Simulation summary

We ran r2SCAN+D3(BJ) on ordered PtSe1.75Te0.25 (Cm) and found that its volume is 21.3 Å³ per atom.

We ran r2SCAN on Sn2Ge3SSe4 (Cm) (biaxially strained by +1% in the (001) plane, cell otherwise fixed) and found that its computed band gap is 0.30 eV.

We ran WC on Mg3HgF8 (C2/m) and found that its mean electron effective mass is 0.60 electron masses.

Experimentally, unstrained Si (Fd-3m) has a volume of 20.02 Å³/atom (diffraction). When beta-tin silicon (-1% (001) biaxial strain) is calculated with PBEsol, the volume is 14.8 Å³ per atom.

We ran PBEsol on CdCsSb (P4/nmm) and found that its volume is 35.4 Å³ per atom.

When Zn2SrSi2 (Imm2) is calculated with PBEsol, the volume is 18.7 Å³ per atom.

When Sr2PbTiO6 (I4/m) is calculated with LAK (remark: doubtful), the hole mass (harmonic mean over directions) is 2.483 m_e.

When NiSnPF (P4/mmm) (under 8 GPa) is calculated with TPSS, the net magnetic moment is 0.18 μB per atom.

We ran r2SCAN+D3(BJ) on Mo3WS6Se2 (Cm) (under 4 GPa) (remark: doubtful) and found that its mean electron effective mass is 0.52 electron masses.

As measured, GdN (Fm-3m) has an ordered moment of 7 μB (film, 79.4 nm, for Gd, SQUID saturation magnetisation). When GdN (gadolinium nitride) (Fm-3m) (under 8 GPa) is calculated with PBEsol, the density of states within about 0.2 eV of the Fermi level is 0.074 states/eV per atom, the spin polarisation near the Fermi level is 55.49 % and the largest spin moment on one atom is 6.808 μB.

We ran PBE on Zr4V4W3Re (C2/m) and found that its density of states within about 0.4 eV of the Fermi level is 0.963 states/eV per atom.

We ran LAK on Pt (platinum) (Fm-3m) and found that its density of states within about 0.2 eV of the Fermi level is 1.830 states/eV per atom and its mean Fermi velocity is 4.055 10⁵ m/s.

When ordered Sn0.1Si0.9 (I-4m2) is calculated with PBE, the elastic constant C33 is 138.2 GPa, the elastic constant C44 is 65.19 GPa and the hole mass (harmonic mean over directions) is 0.207 m_e.

When Mg4SnSiO8 (P3m1) is calculated with PBE, the hole mass (harmonic mean over directions) is 3.353 m_e.

When VNb3Ti2N6 (Cm) (biaxially strained by -3% in the (001) plane, cell otherwise fixed) is calculated with r2SCAN, the computed band gap is 0.00 eV.

When zircon-type scandium phosphate (I41/amd) (+0.75% [110] uniaxial strain) is calculated with PBEsol (remark: doubtful), the hole mass (harmonic mean over directions) is 2.469 m_e.